First-principles data

[hybrid DFT (HSE06)] La4Ti3O12 [R-3], +1.6% equibiaxial strain in (0001): calculated band gap = 4.37 eV; vs lab value: unstrained La4Ti3O12 (R-3): band gap 3.95 eV (powder, diffuse reflectance onset)
[DFT (r2SCAN)] TiFe4In [F-43m], +2.4% equibiaxial strain in (111) (remark: doubtful): calculated band gap = 0.00 eV